Simulation summary

- Sc2VIr5B2 [P4/mbm]: r2SCAN meta-GGA volume 13.4 Å³/atom; vs experiment: volume = 13.45 Å³/atom (diffraction)
- SiO₅S [C2/c, monoclinic]: HSE06 hybrid DFT volume 10.1 Å³/atom